First-principles data

compound & symmetry & case & measured & theory & volume [Å³ per atom] \\
\hline
Zn3GeP2Se2 & Pm & - & - & r²SCAN+rVV10 & 21 \\
AlB2-type WB$_2$ & - & spin-paired calculation & WB2 (P6/mmm): volume = 8.03 Å³/atom (diffraction) & DFT (r2SCAN) & 9 \\
zinc-blende SnC & - & - & - & HSE06+D3 & 15 \\
BeAlB & F-43m & - & - & hybrid DFT (HSE06) & 10 \\